First-principles data

At the r²SCAN level, Sb substituting for Al in B2 RhAl (space group Pm-3m) (1 in 16) shows a substitution energy of 3.35 eV.
At the HSE06 level, a substitutional Pt impurity at the Pd site (Pt_Pd) in Mg2PdY (space group #63) (1 out of 6) shows a density of states within about 0.4 eV of the Fermi level of 0.459 states/eV per atom.
According to rVV10, Br3Mo (space group #59) has a lattice constant a of 6.125 Å, a lattice constant b of 11.38 Å and a lattice constant c of 6.575 Å. When it is measured, a = 6.077, b = 11.442, c = 6.605 Å (298 K, diffraction, on the paper's own axes).
According to MACE-MPA-0+D3(BJ) (machine-learned potential), Ba2O9PbSc4 (space group #166) has a shear modulus (Hill average) of 67.43 GPa, a Young's modulus (Hill average) of 172.6 GPa, an elastic constant C11 of 237.0 GPa, an elastic constant C12 of 84.94 GPa, an elastic constant C13 of 65.03 GPa and an elastic constant C33 of 272.2 GPa.
At the PET-MAD-S 1.6 (machine-learned potential) level, a substitutional Cd impurity at the Ga site (Cd_Ga) in CrGa2Nb6 (space group #157) (1 out of 6) shows a substitution energy of 2.10 eV.
According to WC, a substitutional I impurity at the Br site (I_Br) in Br2Cl4Cs2Sn (space group #139) (1 out of 8) has a substitution energy of 0.48 eV.
At the HSE06 level, a substitutional P impurity at the O site (P_O) in Cu2O2Sr (space group #141) (1 out of 20) shows a calculated widest gap near the Fermi level of 1.480 eV, a calculated gap between filled and empty levels of 1.107 eV, a net spin moment of the cell of 1 μB and a largest spin moment on one atom of 0.222 μB. Experimentally, undoped Cu2O2Sr (I41/amd) has a band gap of 3.3 eV.
At the HSE06 level, the neutral Ba self-interstitial (Ba_i) in BaPPd (space group #187) (24 atoms per supercell, pure elements as reference) (remark: doubtful: it includes the strain energy of another functional's geometry) shows a formation energy of 1.96 eV.
At the LDA level, the (001) surface of HNSr (space group #63) (t_film = 13.6 Å) shows an ionization energy of 2.97 eV.
At the PBEsol+DMFT level, Co16Ni2P9 (space group Cm) (middle pair) shows a largest lasting moment of a d shell in the paramagnet of 0.556 μB and a largest instantaneous moment of a d shell of 1.494 μB.
At the SevenNet-0 (machine-learned potential) level, Cl substituting for B in La3Rh9B2Sb (space group P-3m1) (1 in 4) shows a substitution energy of 3.02 eV.
At the PET-OMat-S (machine-learned potential) level, Mg3SeTe2 (space group #71) shows an elastic Debye temperature of 306.2 K.
At the r²SCAN level, the (001) surface of Nb11W (space group #71) (t_film = 4.9 Å) shows a density of states within about 0.2 eV of the Fermi level of 0.769 states/eV per atom.
At the BLYP level, the (11-20) surface of Ga4NP2Sb (space group P3m1) (3.8 Å film) shows a calculated band gap of 1.90 eV.
According to r²SCAN, Ir10MoV (space group #44) has a density of states within about 0.4 eV of the Fermi level of 0.819 states/eV per atom and an energy of mixing from MoIr5 and VIr5 in the P-62m structure of 0.039 meV/atom.
At the r²SCAN level, the (001) surface of AlCo8 (space group #139) (t_film = 5.2 Å) shows a surface energy of 2.37 J/m2.